{"formula": "SrAl₂ZrO₆", "sg": "No. 155", "xc": "PBEsol", "formation enthalpy [eV per atom]": -3.11}
{"formula": "InAu₃Se₂", "sg": "No. 47", "xc": "LDA", "formation enthalpy [eV per atom]": 0.35}
{"formula": "Cd6SSe2Te3", "sg": "C2", "xc": "PET-OMAD-S (machine-learned potential)", "formation enthalpy [eV per atom]": -0.35}
{"formula": "β-trisilicon tetranitride", "case": "started as P63/m", "xc": "PBEsol", "formation enthalpy [eV per atom]": -1.26, "measured": "formation enthalpy -828 kJ/mol (powder, 298.15 K, fluorine combustion calorimetry)"}
{"formula": "HfWN2", "sg": "Imm2", "xc": "PET-OMat-S (machine-learned potential)", "formation enthalpy [eV per atom]": -0.86}
{"formula": "Ga2PAs", "sg": "Ima2", "xc": "WC", "remark": "doubtful: it includes the strain energy of another functional's geometry", "formation enthalpy [eV per atom]": -0.34}
{"formula": "CrMn₂Te₃", "sg": "No. 12", "xc": "MACE-MPA-0 (machine-learned potential)", "formation enthalpy [eV per atom]": -0.12}
{"formula": "GaInAsSb", "sg": "No. 160", "xc": "PET-OMat-S (machine-learned potential)", "formation enthalpy [eV per atom]": -0.12}
{"formula": "PtCu₅", "sg": "No. 12", "xc": "SevenNet-0 (machine-learned potential)", "formation enthalpy [eV per atom]": -0.06}
{"formula": "CaZnO2", "sg": "P3m1", "xc": "LAK", "formation enthalpy [eV per atom]": -2.35}
{"formula": "MnNi3", "sg": "P4/mmm", "xc": "PET-OMat-S (machine-learned potential)", "formation enthalpy [eV per atom]": 0.00}
{"formula": "Ba₃PbF₈", "sg": "No. 221", "xc": "PBE", "formation enthalpy [eV per atom]": -3.53}